PtSnS2Te2 (No. 10), -3.6% strain along the [100] axis, no transverse cell relaxation by optB88-vdW (remark: without LO-TO splitting) -> top optical phonon 288 cm⁻¹
Ta2O5 (C2/m) by DFT-r2SCAN (remark: without LO-TO splitting) -> top optical phonon 1009 cm⁻¹
BeCaBaSb2 (No. 36), biaxial ε∥ = -0.8%, (100) plane by DFT-PBEsol (remark: without LO-TO splitting) -> top optical phonon 371 cm⁻¹
Ta2Nb4C3 (P3m1) by SevenNet-0 (machine-learned potential) (remark: without LO-TO splitting) -> top optical phonon 597 cm⁻¹
CuO (No. 216), +1.2% uniaxial strain parallel to [110] by DFT-HSE06 (remark: without LO-TO splitting) -> top optical phonon 243 cm⁻¹ [lab value: unstrained CuO (monoclinic tenorite, C2/c): highest zone-centre phonon = 633.5 cm⁻¹ (powder, in situ Raman)]
3R-WS2, +2.25% [11-20]/[0001] shear strain by MACE-MPA-0+D3(BJ) (machine-learned potential) (remark: without LO-TO splitting) -> top optical phonon 428 cm⁻¹ [lab value: unstrained WS2 (P63/mmc): highest zone-centre phonon = 438.3 cm⁻¹ (powder, 300 K, infrared reflectance)]
CsFr3Br4Cl4 (No. 38) by DFT-HSE06 (remark: without LO-TO splitting) -> top optical phonon 260 cm⁻¹
ordered In0.25Al0.75Bi (No. 8), lattice parameters set to InAl3Sb4 values by PET-OMAD-S (machine-learned potential) (remark: without LO-TO splitting) -> top optical phonon 323 cm⁻¹
ZrLiCsF6 (No. 149) by DFT-r2SCAN (remark: without LO-TO splitting) -> top optical phonon 576 cm⁻¹
CdAs2PbO6 (No. 146) by SevenNet-l3i5 (machine-learned potential) (remark: without LO-TO splitting) -> top optical phonon 674 cm⁻¹
Zn2Cd3Se3STe (No. 8) by DFT-HSE06 (remark: without LO-TO splitting) -> top optical phonon 295 cm⁻¹
CaSc2SnO6 (R3) by DFT-PBEsol (remark: without LO-TO splitting) -> top optical phonon 646 cm⁻¹
ordered Sc0.6Al0.4N (No. 12) by DFT-r2SCAN (remark: without LO-TO splitting) -> top optical phonon 699 cm⁻¹
PbAl4 (No. 87) by MACE-MPA-0 (machine-learned potential) (remark: without LO-TO splitting) -> top optical phonon 201 cm⁻¹
AsGaO2S (No. 99) by SevenNet-l3i5+D3(BJ) (machine-learned potential) (remark: without LO-TO splitting) -> top optical phonon 558 cm⁻¹
NiAs-type CuSn (No. 194), biaxial ε∥ = -2.4%, (10-10) plane by DFT-HSE06 (remark: without LO-TO splitting) -> top optical phonon 254 cm⁻¹